{"formula": "orthorhombic In5NP3As", "sg": "Imm2", "case": "-2% uniaxial strain along [100]", "xc": "GFN1-xTB (tight binding)", "average volume per atom [Å^3/atom]": 24.5}
{"formula": "Nb4Ni4SiGe3", "sg": "I4mm", "case": "+1.5% uniaxial strain along [110]", "xc": "r2SCAN", "average volume per atom [Å^3/atom]": 14.1}
{"formula": "cubic SiPt", "sg": "Pm-3m", "xc": "rev-vdW-DF2", "average volume per atom [Å^3/atom]": 14.5, "lab value": "SiPt (Pnma): volume 14.95 Å³/atom (diffraction)"}
{"formula": "Y2CS", "sg": "R3m", "case": "-0.75% biaxial strain in the (11-20) plane", "xc": "MS1", "average volume per atom [Å^3/atom]": 19.1}
{"formula": "rhombohedral MnPtF6", "sg": "R-3", "case": "+3% uniaxial strain along [11-20]", "xc": "HSE06", "average volume per atom [Å^3/atom]": 14.6, "lab value": "unstrained MnPtF6 (R-3): volume 13.30 Å³/atom (diffraction)"}
{"formula": "Mn3Fe5", "sg": "R32", "xc": "HSE06", "average volume per atom [Å^3/atom]": 14.6}
{"formula": "Ag2HgSiTe4", "sg": "I-42m", "xc": "PBEsol", "average volume per atom [Å^3/atom]": 30.6}
{"formula": "monoclinic Rb2HfCl2Br4", "sg": "C2/m", "xc": "r2SCAN", "average volume per atom [Å^3/atom]": 33.0}